C7H10OS4Si (P-1): theory against experiment

Volume
- calculated, r2SCAN+rVV10: 11.87 Å³/atom
- measured: 12.59 Å³/atom (296 K, diffraction)